- tantalum selenide Ta2Se5 (space group Pmm2): MACE-MPA-0 (machine-learned potential) volume per atom 26.4 Å³/atom
- yttrium lutetium oxide YLuO3 (space group P3m1): GGA-PBE hole eff. mass (directional harmonic avg.) 0.878 m_e
- intermetallic TaW7 (space group P2/m): optB88-vdW (remark: doubtful: it includes the strain energy of another functional's geometry) heat of formation -0.04 eV/atom
- SnPI (space group P3m1): r2SCAN+rVV10 calculated lowest direct bandgap 1.078 eV
- Ti4CN3 (space group P4/mmm), -1% uniaxial strain along [001]: GGA-PBE lattice parameter along the a axis 3.024 Å, c-axis length 8.460 Å, crystal density 5.270 g/cm^3, average nearest-neighbor distance 2.106 Å, minimum first-shell coordination distance d_min of N 2.098 Å, maximum first-shell bond length around nitrogen 2.138 Å
- hafnium tungsten oxide HfWO4 (space group Pc), +1% [001] uniaxial strain: GGA-PBEsol maximum first-shell bond length around tungsten 2.168 Å
- AuNi3 (space group Pm-3m): GGA-PBE volume per atom 12.7 Å³/atom
- intermetallic NbFe6Pb6 (space group P6/mmm): SevenNet-0 (machine-learned potential) heat of formation 0.41 eV/atom
- nickel thiophosphate (space group C2/m): LDA+U max. atomic spin moment ms 1.375 μB [measured: ordered moment 1.05 μB (monoclinic layered honeycomb, for Ni, quoted from earlier experiment)]
- InFe3O6 (space group R3): GGA-PBEsol heat of formation -1.38 eV/atom
- intermetallic RuAg (space group R-3m), lattice parameters set to CoAg values: GGA-PBE electronic density of states near the Fermi level (within about 0.2 eV) 1.257 states/eV per atom, ⟨vF⟩ 3.839 10⁵ m/s
- antifluorite lithium selenide, under biaxial strain of +0.5% in the (110) plane: GW (G0W0 from PBE) calculated lowest direct bandgap 4.902 eV
- cubic indium(III) nitride: GGA-PBEsol speed of sound (shear waves, polycrystal) 2.768 km s⁻¹, ΘD (elastic) 371.1 K [measured: InN (P63mc): Debye temperature 660 K (calorimetric, fit over narrow temperature range, heat capacity Debye fit)]
- Ga5AlN6 (space group P31m), +1.5% biaxial strain in the (0001) plane: HSE06@PBE calculated band gap Eg 3.37 eV
- TaVN2 (space group Imm2): r²SCAN heat of formation -1.35 eV/atom
- cadmium tin zinc oxide Cd2SnZnO4 (space group Amm2), P = 4 GPa: PBE+D3(BJ) (remark: doubtful) lattice parameter along the a axis 4.337 Å, unit cell dimension b 6.960 Å, c-axis length 7.049 Å, maximum first-shell bond length around oxygen 2.316 Å, change in cell volume -4.123 %